First-principles data

Compound  Symmetry  Functional  Cell volume per atom [Å³/atom]  measured
Sr2Cu3O5  Immm  vdW-DF-cx  14  -
Pd3CuH2  P-4m2  r2SCAN  11  -
double perovskite Sr2DyNbO6  -  r2SCAN  14  -
Nd4Ti3O12  R-3  PBEsol  12  -
Zr2SI2  R-3m  r2SCAN+rVV10  27  -
Y2C2HCl  Cm  r2SCAN  16  -
BiRhO3  Cmcm  r2SCAN  12  -
LuSF  Pnma  r2SCAN  16  LuSF (R-3m): volume = 18.72 Å³/atom (diffraction)
CsLuCdTe3  Cmcm  r2SCAN+rVV10  36  volume = 36.40 Å³/atom (293 K, diffraction)
NaBeF3  C2221  r2SCAN+rVV10  10  -
CaCoO3  Imma  r2SCAN  10  -
RbK7ZnSn  Pbcm  r2SCAN  62  -